Calculated properties

Compound	Symmetry	Case	Method	Remark	Result	measured
rhombohedral AgNiAl3	R3m, No. 160	-	LDA	-	density of states within about 0.2 eV of the Fermi level 0.493 states/eV per atom	-
zincite (ZnO)	-	-	PBE+D4	-	energy of formation -1.5 eV per atom	formation enthalpy = -350.46 kJ/mol (zincite, 298 K)
orthorhombic Zn3S2Se	C222, No. 21	-	HSE06@PBE	-	calculated smallest direct gap 2.195 eV	-
orthorhombic NaLaRu2O6	Amm2, No. 38	(001) in-plane biaxial strain of +3%	GGA-PBEsol	-	net moment 0.1 μB per atom	-
tetragonal Pb2FeNbO6	P4/mmm, No. 123	(001) in-plane biaxial strain of +1.2%	CHGNet 0.3.0 (machine-learned potential)	not the ground state	energy relative to the unstrained cell 3.002 meV/atom; mean in-plane stress, positive in tension 2.828 GPa	-
high quartz (SiO2)	-	-	mBJ	-	mean electron mass 0.57 electron masses	SiO2 (amorphous): electron mass = 0.5 m_e (film, tunnelling effective mass, thermally grown thin oxide, Fowler-Nordheim tunnelling)
rhombohedral Sn3SiO8	R-3, No. 148	(0001) in-plane biaxial strain of +1%	GGA-PBEsol	-	mean electron mass 0.16 electron masses	-
HfZrC2	R-3m	-	GGA-PBEsol	-	density 9.761 g/cm³; mean distance to the nearest neighbour 2.317 Å; lattice constant a 3.282 Å; lattice constant c 16.07 Å; mean distance from the Zr site to its 6 nearest neighbours 2.328 Å	-
rhombohedral SnGe4S3Te2	R3m, No. 160	-1.5% uniaxial strain parallel to [1-100]	rev-vdW-DF2	-	lattice constant a 3.988 Å; lattice constant c 51.79 Å; density 5.260 g/cm³; mean distance to the nearest neighbour 2.683 Å; shortest distance from Te to its first shell of neighbours 2.794 Å; longest distance from Te to its first shell of neighbours 3.198 Å	-
cubic In4AsSb3	P-43m, No. 215	-	PET-OMat-S (machine-learned potential)	-	shear modulus (Hill average) 18.82 GPa; Young's modulus (Hill average) 48.33 GPa; elastic constant C11 52.97 GPa; elastic constant C12 29.39 GPa; elastic constant C44 25.75 GPa	-
orthorhombic InAuO	Cmme, No. 67	P = 9 GPa	GGA-PBEsol	-	density of states within about 0.2 eV of the Fermi level 0.122 states/eV per atom	-
tetragonal Cs2RbCl3	I4/mmm, No. 139	-	GGA-PBE	-	lattice constant a 4.930 Å; lattice constant c 20.85 Å; density 3.000 g/cm³; mean distance to the nearest neighbour 3.419 Å	-
hexagonal Co3Zn2O8	P63mc, No. 186	-	vdW-DF-C09	-	net moment 0.2 μB per atom	-
orthorhombic ZrNbCrN3	Imm2, No. 44	(001) in-plane biaxial strain of -1.5%	GGA-PBEsol	-	longest distance from Nb to its first shell of neighbours 2.262 Å; strain normal to the (001) plane 1.299 %	-
Pb3Si3P8	P-6	-	PET-OMat-S (machine-learned potential)	-	volume 27 Å³ per atom	-
rhombohedral Mg2CdZnO4	R-3m, No. 166	-	MACE-MPA-0 (machine-learned potential)	-	shear modulus (Hill average) 68.03 GPa; Young's modulus (Hill average) 176.6 GPa; elastic constant C11 247.2 GPa; elastic constant C12 96.85 GPa; elastic constant C13 88.72 GPa; elastic constant C33 270.4 GPa	-
trigonal Al2PSb	P3m1, No. 156	in the Al2PAs lattice	optB88-vdW	-	density of states within about 0.4 eV of the Fermi level 0.062 states/eV per atom	-
trigonal Mo4SSe7	P3m1, No. 156	(0001) in-plane biaxial strain of +0.8%	HSE06@PBE	-	calculated smallest direct gap 1.492 eV	-
triclinic Mg3ZnSi4As8	P1, No. 1	-	PBE0	-	calculated band gap 2.6 eV	-
ilmenite-type MnGeO3	R-3, No. 148	-1% uniaxial strain parallel to [0001]	PET-OMat-S (machine-learned potential)	-	energy relative to the unstrained cell 0.675 meV/atom; uniaxial stress, positive in tension -1.965 GPa	-
NiCl2	Fm-3m	-	rev-vdW-DF2	-	volume 18 Å³ per atom	NiCl2 (R-3m): volume = 20.31 Å³/atom (diffraction)
trigonal VSn2S3Se3	P3m1, No. 156	-	PBE+D3(BJ)	-	energy of formation -0.5 eV per atom	-
trigonal Zr2MoN3	P-3m1, No. 164	(0001) in-plane biaxial strain of +2%	GGA-PBEsol	-	strain normal to the (0001) plane -2.275 %	-
monoclinic ScInAl2N4	Pm, No. 6	in the ScGaAl2N4 lattice	GGA-PBEsol	-	mean distance to the nearest neighbour 1.895 Å; mean distance from the In site to its 4 nearest neighbours 2.054 Å	-